Calculated properties

Ir2 Si1 V5 (Pmm2, orthorhombic), nonmagnetic calculation / r²SCAN / volume 13.3 Å³ per atom
Cs1 Mg1 N9 (R-3, rhombohedral) / r²SCAN / volume 18.7 Å³ per atom
Ge3 K8 O40 V13 (P1, triclinic) / r2SCAN+U / volume 14.4 Å³ per atom
La$_{2}$O$_{2}$(CN$_{2}$) (lanthanum oxycyanamide) (P-3m1, trigonal) / GGA-PBE / volume 16.8 Å³ per atom
Ag1 Cl2 Cs1 (Cmme, orthorhombic) / r²SCAN / volume 32.5 Å³ per atom [measured: Ag1 Cl2 Cs1 (Cmcm): volume 29.84 Å³/atom (diffraction)]
Ag1 Ge1 Y1 (P6$_{3}$mc, hexagonal) / GGA-PBE / volume 21.4 Å³ per atom
NaReO$_{4}$ (sodium rhenate(VII)) (I4$_{1}$/a, tetragonal) / r²SCAN / volume 13.8 Å³ per atom
Ni1 Sc1 Zr1 (P4/mbm, tetragonal) / GGA-PBE / volume 18.8 Å³ per atom
Cl9 Rb3 W2 (P6$_{3}$/mmc, hexagonal) / HSEsol / volume 26.9 Å³ per atom
Mo2CrB2 (P4/mbm) / r²SCAN / volume 10.5 Å³ per atom
Ge6 Mn6 Sc1 (P6/mmm, hexagonal) / r²SCAN / volume 14.2 Å³ per atom [measured: volume 14.33 Å³/atom (diffraction)]
Al4 Ba7 Ge9 (Fmm2, orthorhombic) / r²SCAN / volume 29.1 Å³ per atom
As4 Fe3 K2 (Ibam, orthorhombic) / r²SCAN / volume 23.4 Å³ per atom
As3 Be2 La4 Sb5 (Pmm2, orthorhombic) / r2SCAN+rVV10 / volume 25.3 Å³ per atom
cubic rubidium hexafluorogermanate (Fm-3m, cubic) / r²SCAN / volume 17.1 Å³ per atom [measured: Rb2GeF6 (P63mc): volume 16.35 Å³/atom (diffraction)]
Ca2 La1 O6 V1 (Cmc2$_{1}$, orthorhombic) / r²SCAN / volume 14.7 Å³ per atom
As2 Cd1 La1 Li1 (P3m1, trigonal) / r²SCAN / volume 24.2 Å³ per atom
C4 Mo3 Ni1 (Immm, orthorhombic) / r²SCAN / volume 9.7 Å³ per atom
Al1 Ca1 O1 P1 (P4/nmm, tetragonal) / r²SCAN / volume 20.8 Å³ per atom
Au1 Pb2 Rh1 Th2 (P6$_{3}$mc, hexagonal) / r²SCAN / volume 26.7 Å³ per atom
LiVO2 (Cmcm) / r2SCAN+U / volume 9.2 Å³ per atom
La1 O8 Rb3 V2 (P-3m1, trigonal) / r²SCAN / volume 18.6 Å³ per atom
K2CuGaCl6 (Fm-3m) / r2SCAN+rVV10 / volume 22.8 Å³ per atom
Ag1 Te2 Y1 (P-42$_{1}$m, tetragonal) / r2SCAN+rVV10 / volume 29.3 Å³ per atom